According to PBEsol, at 300 K with vibrations, Y3Th2CoC2 in No. 47 has a vibrationally corrected PBEsol equilibrium volume at 300 K of 21.71 A^3/atom.
As measured, NdNi2As2 (P4/nmm) has a volume of 16.15 Å³/atom (diffraction). According to PBEsol, at 300 K with vibrations, NdNi2As2 in No. 129 has a vibrationally corrected PBEsol equilibrium volume at 300 K of 16.32 A^3/atom.
In experiments on MnWO4 (P2/c), the volume is 11.58 Å³/atom (diffraction). At the PBEsol, at 300 K with vibrations level, manganese tungstate in No. 13 shows a vibrationally corrected PBEsol equilibrium volume at 300 K of 11.20 A^3/atom.
According to PBEsol, at 300 K with vibrations, LuFeB4 in Cmmm has a vibrationally corrected PBEsol equilibrium volume at 300 K of 8.93 A^3/atom.
At the PBEsol, at 300 K with vibrations level, DyMg5CuAg3 in No. 99 shows a vibrationally corrected PBEsol equilibrium volume at 300 K of 19.52 A^3/atom.
According to PBEsol, at 300 K with vibrations, LaTcPO in No. 129 has a vibrationally corrected PBEsol equilibrium volume at 300 K of 17.37 A^3/atom.
According to PBEsol, at 300 K with vibrations, Dy2Pt4Ga3 in Cmce has a vibrationally corrected PBEsol equilibrium volume at 300 K of 17.59 A^3/atom.
At the PBEsol, at 300 K with vibrations level, Ti2NbAl in No. 225 shows a vibrationally corrected PBEsol equilibrium volume at 300 K of 16.47 A^3/atom.
At the PBEsol, at 300 K with vibrations level, Nd2SbTe in No. 123 shows a vibrationally corrected PBEsol equilibrium volume at 300 K of 31.31 A^3/atom.
According to PBEsol, at 300 K with vibrations, LiSmCu2P2 in P-3m1 has a vibrationally corrected PBEsol equilibrium volume at 300 K of 15.11 A^3/atom.
According to PBEsol, at 300 K with vibrations, Pd2SbTe in P-6m2 has a vibrationally corrected PBEsol equilibrium volume at 300 K of 20.89 A^3/atom.
At the PBEsol, at 300 K with vibrations level, Th2Ge in I4/mcm shows a vibrationally corrected PBEsol equilibrium volume at 300 K of 26.91 A^3/atom.
At the PBEsol, at 300 K with vibrations level, Sc4Ir7Si6 in No. 229 shows a vibrationally corrected PBEsol equilibrium volume at 300 K of 15.08 A^3/atom.
According to PBEsol, at 300 K with vibrations, D023 hafnium trialuminide has a vibrationally corrected PBEsol equilibrium volume at 300 K of 16.95 A^3/atom.
At the PBEsol, at 300 K with vibrations level, Hf2BN in No. 160 shows a vibrationally corrected PBEsol equilibrium volume at 300 K of 12.27 A^3/atom.
According to PBEsol, at 300 K with vibrations, La4As3 in No. 220 has a vibrationally corrected PBEsol equilibrium volume at 300 K of 27.04 A^3/atom.
According to PBEsol, at 300 K with vibrations, Y2PaCH4 in R3m has a vibrationally corrected PBEsol equilibrium volume at 300 K of 12.80 A^3/atom.
According to PBEsol, at 300 K with vibrations, PrNdSb2 in No. 166 has a vibrationally corrected PBEsol equilibrium volume at 300 K of 31.92 A^3/atom.
At the PBEsol, at 300 K with vibrations level, Mo2OsB2 in No. 58 shows a vibrationally corrected PBEsol equilibrium volume at 300 K of 11.05 A^3/atom.
At the PBEsol, at 300 K with vibrations level, NaBaOs4P4 in No. 65 shows a vibrationally corrected PBEsol equilibrium volume at 300 K of 19.08 A^3/atom.
At the PBEsol, at 300 K with vibrations level, NbBeB in No. 187 shows a vibrationally corrected PBEsol equilibrium volume at 300 K of 10.00 A^3/atom.
According to PBEsol, at 300 K with vibrations, La3Th in Pm-3m has a vibrationally corrected PBEsol equilibrium volume at 300 K of 32.49 A^3/atom.